- WTa5C6 (Cmmm): PW91 electronic density of states near the Fermi level (within about 0.4 eV) 0.350 states/eV per atom
- lead zirconate (P4mm), +1.2% biaxial strain parallel to (100): PBEsol ΔE vs. the undeformed cell 2.829 meV atom⁻¹, mean in-plane normal stress in the tension-positive convention 2.680 GPa
- ordered NiSi0.125Ge0.875 (Pm): LDA (remark: doubtful: the average over energy may be far from the value at the Fermi level itself, and can even change the other way) electronic density of states near the Fermi level (within about 0.4 eV) 0.302 states/eV per atom
- ordered Hf0.25Zr0.5Ti0.25O2 (Pmm2), pressurized to 2.5 GPa: LDA computed minimum direct band gap 2.901 eV
- NbVO4 (I-4m2): r2SCAN (remark: doubtful: it includes the strain energy of another functional's geometry) structural energy difference relative to the P21/c form 40.80 meV atom⁻¹
- ordered Sn0.5Si0.5O2 (C2): PBEsol heat of formation -2.1 eV atom⁻¹
- ordered CrI0.5Br2.5, 2D form, biaxial in-plane strain ε = +2%: HSEsol net magnetic moment μ 0.8 μ_B/atom
- In3Ag6Au5 (P3m1), -2.25% biaxial strain parallel to (0001): PET-OMat-S (machine-learned potential) volume 19 Å³ per atom
- Na2H2OTe (Pm): PBEsol direction-averaged hole mass mh (harmonic mean) 1.049 m0
- SnNiCoSi (P4mm): LDA crystallographic density Dx 8.282 g cm⁻³, nearest-neighbor distance averaged over all atoms 2.338 angstrom, lattice parameter a 3.209 angstrom, mean distance d_avg of the 6 nearest atoms from the Sn site 2.533 angstrom
- LiI (Fm-3m): r²SCAN+rVV10 computed minimum direct band gap 5.163 eV; vs experiment: band gap = 5.9 eV
- aluminum selenide (P-3m1): HSE06@PBE computed energy band gap 1.0 eV; vs experiment: Al2Se3 (α): band gap = 3.1 eV
- GaBa3PO7 (P6_3mc): PBE volume 18 Å³ per atom
- LaHg2 (P6/mmm): r2SCAN electronic density of states near the Fermi level (within about 0.2 eV) 0.746 states/eV per atom, ⟨vF⟩ 5.004 10⁵ m/s
- AlGaYN3 (Cm), ε_[100] = +1.5%, uniaxial: MACE-MPA-0 (machine-learned potential) ΔE vs. the undeformed cell 1.501 meV atom⁻¹, σ (uniaxial, tension positive) 2.466 GPa
- 1T-HfSe2 (P-3m1), +0.5% biaxial strain in the (0001) plane: vdW-DF2 volume 28 Å³ per atom
- AlBN2 (C2/m): LDA (remark: doubtful: it includes the strain energy of another functional's geometry) heat of formation -1.1 eV atom⁻¹
- Cu2AlCo (P4mm): PBEsol net magnetic moment μ 0.1 μ_B/atom
- ordered In0.75Al0.25P0.25As0.75 (R3m), +0.75% biaxial strain parallel to (0001): LDA (remark: doubtful: the gap is so narrow that the bands may be inverted) conduction-band effective mass 0.02 m0
- wurtzite boron nitride, ε_[0001] = +2%, uniaxial: PBEsol volume 6 Å³ per atom; vs experiment: unstrained BN (F-43m): volume = 5.91 Å³/atom (diffraction)
- FeMg3Si2O8 (Pmc2_1), ε_[010] = +2.25%, uniaxial: revPBE maximum local spin moment 3.638 Bohr magnetons
- Al6Ga6CoLu4 (Im-3m): PBE lattice parameter a 8.474 angstrom
- Ni2CaAs2 (I4/mmm): PBE electronic density of states near the Fermi level (within about 0.2 eV) 0.524 states/eV per atom
- ordered GeS0.5Se0.25Te0.25 (Pm): PBE0@PBE computed minimum direct band gap 1.634 eV
- ordered W0.5Mo0.5STe (P-6m2), ε_[1-100] = -4.5%, uniaxial: rVV10 ΔE vs. the undeformed cell 23.64 meV atom⁻¹, σ (uniaxial, tension positive) -7.527 GPa
- ordered GaP0.5As0.5 (Cm): r2SCAN computed minimum direct band gap 1.342 eV; vs experiment: GaP0.5As0.5 (alloy, F-43m): smallest direct gap = 2.04 eV (polycrystal, 1e+17 carriers per cm³, 300 K, electroreflectance)
- wurtzite cadmium telluride: PET-MAD-S 1.6+D3(BJ) (machine-learned potential) modulus of rigidity (Hill average) 12.85 GPa, E_Hill 34.81 GPa, elastic stiffness coefficient c11 58.42 GPa, elastic stiffness coefficient c12 32.96 GPa, elastic stiffness coefficient c13 27.53 GPa, elastic stiffness coefficient c33 67.17 GPa; vs experiment: CdTe (F-43m): shear modulus = 14.2 GPa, Young's modulus = 36.5 GPa
- MgZn5O6 (P3m1), on the lattice of CdZn5O6: PBE conduction-band effective mass 0.16 m0
- Zr2NbN3 (I4/mmm), +1% uniaxial strain along [001]: PBE lattice parameter a 3.199 angstrom, lattice parameter c 13.80 angstrom, crystallographic density Dx 7.463 g cm⁻³, nearest-neighbor distance averaged over all atoms 2.240 angstrom, shortest Nb nearest-neighbour distance 2.262 angstrom, longest Nb bond length in the first coordination shell 2.320 angstrom
- NbTaSrLi2Se7 (Cmmm): PBE volume 24 Å³ per atom
- hexagonal titanium diboride: PBEsol bulk modulus 265 GPa; vs experiment: bulk modulus = 237 GPa
- GaAuGeSe4 (I-4): PBE (remark: doubtful) average high-frequency dielectric constant 11.68